Task: estimate the rev-vdW-DF2 result for ordered ReS0.5Te1.5 (P-3m1).
Answer: average DOS within approximately ±0.4 eV of the Fermi level 0.845 states/eV per atom

Experiment gives InP (P63mc) a band gap of 1.42 eV (nanostructure, 300 K, photoluminescence).
Q: What does PBE give for wurtzite InP?
A: The theoretical band gap is 0.50 eV.

Task: estimate the r2SCAN result for CoPdNiSi6 (Imm2) (+0.8% uniaxial strain along [010]).
Answer: lattice parameter along the a axis 3.816 angstrom, cell length b 5.629 angstrom, c-axis lattice parameter 11.45 angstrom, density ρ 5.301 g/cm3, mean nearest-neighbour (NN) spacing 2.327 angstrom and d_min(Ni–first shell) 2.332 angstrom

Task: estimate the rev-vdW-DF2 result for CdCoO2 (P4/mmm).
Answer: average DOS within approximately ±0.2 eV of the Fermi level 0.826 states/eV per atom, average Fermi velocity 2.454 10⁵ m/s, spin polarization near the Fermi level -73.87 % and maximum spin magnetic moment on a single atom 1.503 μB

Q: What does PBE give for ordered Sn0.5Ge0.5 (P3m1)?
A: The lattice parameter along the a axis is 4.391 angstrom, the c-axis lattice parameter is 10.81 angstrom, the density ρ is 5.279 g/cm3, the mean nearest-neighbour (NN) spacing is 2.635 angstrom and the shortest Sn nearest-neighbor distance is 2.684 angstrom.

In experiments on unstrained MgSiO3 (Pbca), the volume is 10.43 Å³/atom (diffraction).
Q: What does LDA give for MgSiO3 (C2/m) (-3% biaxial strain in the (100) plane)?
A: The mean atomic volume is 9.4 A^3/atom.

Q: What does PBE give for Ta3CN2 (Amm2) (+2.4% uniaxial strain along [100]) (remark: doubtful: the average over energy may be far from the value at the Fermi level itself, and can even change the other way)?
A: The average DOS within approximately ±0.2 eV of the Fermi level is 0.229 states/eV per atom.

Q: What does SevenNet-l3i5 (machine-learned potential) give for hexagonal Na3Bi (P63/mmc)?
A: The min. optical phonon freq. at Γ (imag. as negative) is 29.39 cm⁻¹.

Task: estimate the PBEsol result for Ge2InSb3Te4Se4 (Cm).
Answer: mean atomic volume 28.1 A^3/atom

Task: estimate the PBEsol result for PtTe (P63/mmc) (remark: doubtful).
Answer: average DOS within approximately ±0.2 eV of the Fermi level 0.605 states/eV per atom and average Fermi velocity 5.835 10⁵ m/s

Q: What does PBEsol give for NiPd3Ge4 (Pm) (+2.4% biaxial strain in the (001) plane)?
A: The lattice parameter along the a axis is 5.755 angstrom, the cell length b is 3.629 angstrom, the c-axis lattice parameter is 5.930 angstrom, the density ρ is 8.963 g/cm3, the mean nearest-neighbour (NN) spacing is 2.450 angstrom and the d_min(Pd–first shell) is 2.430 angstrom.

Task: estimate the PBEsol result for InGa3O6 (Cm) (+2% biaxial strain in the (010) plane).
Answer: orientationally averaged effective hole mass (harmonic average) 3.663 m₀, strain-induced change in total energy 7.871 meV per atom and average of the two in-plane principal stresses (tension taken as positive) 5.688 GPa

Experimentally, Na2La2Ti3O10 (I4/mmm) has a band gap of 3.5 eV (powder).
Task: estimate the r²SCAN+D3(BJ) result for Na2La2Ti3O10 (I4/mmm).
Answer: theoretical lowest direct bandgap 2.710 eV

Task: estimate the HSE06 result for a sheet of SnPtS2Se2 (+1.6% biaxial strain in its plane).
Answer: theoretical lowest direct bandgap 1.921 eV

Task: estimate the LDA result for InGaSb2 (P3m1) (remark: doubtful).
Answer: elastic constant C44 21.65 GPa, ν_VRH 0.274, empirically estimated Vickers hardness 3.991 GPa, longitudinal sound speed in the polycrystalline material 3.834 km/s, transverse wave speed c_T in a polycrystalline solid 2.138 km/s and elastic-constant Debye temperature T_D 226.3 K

When Al0.25Ga0.75N (alloy) is measured, the optical gap is 4.2 eV (film, nanostructure, 10 K, approximate absorption edge, waveguide layer in GaN quantum dot heterostructure, photoluminescence excitation).
Q: What does LDA give for AlGa3N4 (P-43m) (on the lattice of Sc3AlN4)?
A: The theoretical band gap is 1.20 eV.

Q: What does SevenNet-l3i5 (machine-learned potential) give for LaYCu2Sb4 (P4mm) (+2.4% biaxial strain in the (110) plane, other dimensions held)?
A: The strain-induced change in total energy is 11.18 meV per atom and the average of the two in-plane principal stresses (tension taken as positive) is 2.918 GPa.

Task: estimate the BLYP result for ScBiGa2O6 (R3).
Answer: formation energy from the elements -2.02 eV per atom

Task: estimate the PBE result for ordered GaP0.5As0.5 (P-4m2) (+2.25% shear strain between [110] and [001]).
Answer: min. optical phonon freq. at Γ (imag. as negative) 69.98 cm⁻¹

Task: estimate the MS2 result for VHI (P63/mmc).
Answer: average DOS within approximately ±0.2 eV of the Fermi level 0.683 states/eV per atom, spin polarization near the Fermi level 100 % and maximum spin magnetic moment on a single atom 2.586 μB

As measured, unstrained BN (phase not stated) has a band gap of 6.4 eV (300 K, indirect).
Q: What does GW (G0W0@PBE) give for w-BN (P63mc) (+2% uniaxial strain along [0001])?
A: The theoretical band gap is 6.84 eV.

Q: What does PBE give for Ag3Cu3SnSb (Pmm2)?
A: The average DOS within approximately ±0.2 eV of the Fermi level is 0.208 states/eV per atom.

Task: estimate the rev-vdW-DF2 result for Ag2NiAl (P3m1) (at 2.5 GPa) (remark: doubtful).
Answer: average Fermi velocity 5.607 10⁵ m/s

Q: What does r2SCAN give for RuCoSi4 (R-3m) (at 20 GPa)?
A: The mean atomic volume is 12.5 A^3/atom.